Q: What does DFT (r2SCAN) give for orthorhombic BaIn$_2$Al$_2$ [#44]?
A: The density of states within about 0.4 eV of the Fermi level is 0.264 states/eV per atom.

Q: What does WC give for H substituting for N (next to 2 Hf and 4 Zr) in HfZrN2 [P4/mmm] (1 in 16)?
A: The density of states within about 0.4 eV of the Fermi level is 0.300 states/eV per atom.

Task: estimate the PBEsol+SOC result for N substituting for C (3-fold site) in ZrSiC2 [P63mc] (25% N).
Answer: theoretical widest gap near the Fermi level 0.320 eV and theoretical gap between filled and empty levels 0.000 eV

Task: estimate the DFT-PBE result for hcp Os.
Answer: density of states within about 0.4 eV of the Fermi level 0.605 states/eV per atom

Task: estimate the DFT (r2SCAN) result for rhombohedral KLuS$_2$ [#166].
Answer: lattice constant a 3.956 Å, lattice constant c 21.91 Å, density 4.668 g/cm³, mean distance to the nearest neighbour 2.824 Å and shortest distance between two atoms 2.709 Å
In the lab, it shows a = 3.947 Å.

Q: What does DFT-PBE give for the (11-20) facet of rhombohedral CdInAlO$_4$ [#160] (5.0 Å thick layer)?
A: The surface energy is 0.9 J/m².

Task: estimate the PET-OMAD-S+D3(BJ) (machine-learned potential) result for trigonal YGaIn$_4$N$_6$ [#164] (remark: doubtful: the cell and its end members may not have kept one structure).
Answer: energy of mixing from YIn2N3 and GaIn2N3 in the P-3m1 structure 22.77 meV/atom

Task: estimate the DFT (LDA) result for a two-dimensional (2D) nanosheet of hexagonal ordered GaTe$_{0.5}$Se$_{0.5}$ [#186] (2-layer) (remark: doubtful).
Answer: ionization energy 5.0 eV

Task: estimate the HSE06@PBE result for orthorhombic Ga$_2$AlAs$_2$Sb [#31].
Answer: theoretical smallest direct gap 1.298 eV

Q: What does PET-OMAD-S (machine-learned potential) give for hexagonal HfMoN$_2$ [#187]?
A: The shear modulus (Hill average) is 125.2 GPa, the Young's modulus (Hill average) is 327.5 GPa, the elastic constant C11 is 439.1 GPa, the elastic constant C12 is 194.9 GPa, the elastic constant C13 is 209.4 GPa and the elastic constant C33 is 459.1 GPa.

Q: What does r2SCAN+D3(BJ) give for P replacing O (PO) (4-fold site) in hexagonal La$_2$O$_3$ (1 out of 18) (remark: doubtful: it includes the strain energy of another functional's geometry)?
A: The substitution energy is 7.8 eV.

Task: estimate the DFT-PBE result for the (001) surface of cubic TiS2 [Fd-3m] (4.8 Å film).
Answer: ionization energy 6.0 eV

Q: What does PBE+D3(BJ) give for a sheet of Sr2CuO2I2 [I4/mmm] (1 layer) (remark: doubtful)?
A: The density of states within about 0.2 eV of the Fermi level is 0.140 states/eV per atom.

Q: What does DFT (r2SCAN) give for monoclinic GaAl$_2$P$_2$As [#8]?
A: The lattice constant a is 17.04 Å, the lattice constant b is 3.917 Å, the lattice constant c is 7.836 Å, the density is 3.399 g/cm³, the mean distance to the nearest neighbour is 2.382 Å and the β of the conventional cell is 103.3 °.

Task: estimate the LAK result for Li substituting for Mg in MgCuSn [F-43m] (1 in 8).
Answer: density of states within about 0.4 eV of the Fermi level 0.333 states/eV per atom

Q: What does GLLB-SC give for a neutral Si-on-Zn antisite defect (SiZn) in rhombohedral ZnSiCl$_6$ [#148] (32-atom simulation cell)?
A: The theoretical widest gap near the Fermi level is 2.769 eV and the theoretical gap between filled and empty levels is 2.769 eV.

Task: estimate the r2SCAN+D3(BJ) result for SbSBr [Pnma] (remark: doubtful: it includes the strain energy of another functional's geometry).
Answer: formation energy -0.6 eV per atom

Task: estimate the PBE0@PBE result for the (10-10) surface of wurtzite GaAs [P63mc] (13.8 Å film).
Answer: ionization energy 5.6 eV
In the lab, GaAs (F-43m) shows an ionisation energy of 5.5 eV (photoemission threshold).

Q: What does DFT-PBE give for FeCo8S8 [Fm-3m]?
A: The density of states within about 0.4 eV of the Fermi level is 0.437 states/eV per atom.

Task: estimate the r2SCAN+D3(BJ) result for In2PAs [Pmn21] (remark: doubtful: it includes the strain energy of another functional's geometry).
Answer: formation energy -0.4 eV per atom

Task: estimate the DFT-PBEsol result for the (001) facet of monoclinic ordered Sn$_{0.25}$Ge$_{0.75}$ [#12] (14.3 Å thick hydrogen-passivated film).
Answer: electron affinity 4.2 eV

Q: What does DFT (r2SCAN) give for Pb4CdTe5 [I4/m] (remark: doubtful: the gap is so narrow that the bands may be inverted)?
A: The electron effective mass is 0.17 electron masses.

Task: estimate the AM05 result for bcc Fe [Im-3m].
Answer: theoretical band gap 0.0 eV
Experiment gives it a band gap of 0 eV (a metal, no gap).

Task: estimate the DFT-PBEsol result for the (100) facet of tetragonal Ag$_2$CuIn [#119] (4.0 Å thick layer).
Answer: mean distance to the nearest neighbour 2.692 Å, distance between the film's outermost nuclei 2.325 Å and shortest distance between two atoms 2.652 Å

Task: estimate the DFT-PBE result for the (101) surface of RhPb2 [I4/mcm] (11.2 Å film).
Answer: density of states within about 0.2 eV of the Fermi level 0.672 states/eV per atom

Q: What does optB88-vdW give for trigonal WMoS$_2$Te$_2$ [#156]?
A: The theoretical widest gap near the Fermi level is 0.517 eV and the theoretical gap between filled and empty levels is 0.517 eV.

Q: What does DFT-PBEsol give for the (11-20) facet of rhombohedral NaBiSSe [#160] (6.1 Å thick layer)?
A: The ionization energy is 4.7 eV.

Q: What does rSCAN give for orthorhombic TiZr$_2$NbO$_8$ [#47] (remark: doubtful)?
A: The density of states within about 0.4 eV of the Fermi level is 0.249 states/eV per atom and the spin polarisation near the Fermi level is 40.90 %.

Task: estimate the DFT-PBEsol result for the (010) surface of Hg2ZnTe3 [Imm2] (20.0 Å film).
Answer: electron affinity 4.3 eV

Q: What does LDA (VWN) give for the (111) facet of cubic Ni [#225] (12.2 Å thick layer)?
A: The magnetic moment is 0.7 μB per atom.

Q: What does HSE06@PBE give for the (11-20) facet of rhombohedral B$_2$AsSb [#160] (7.2 Å thick layer)?
A: The theoretical smallest direct gap is 1.598 eV.

Q: What does DFT-PBEsol give for a (0001) slab of AuAg$_3$ (thickness ~9 Å, Pd replacing the outermost Ag atoms)?
A: The mean distance to the nearest neighbour is 2.789 Å, the height between the outermost atoms is 6.972 Å and the distance from a replaced site to the nearest atom of the rest of the film is 2.777 Å.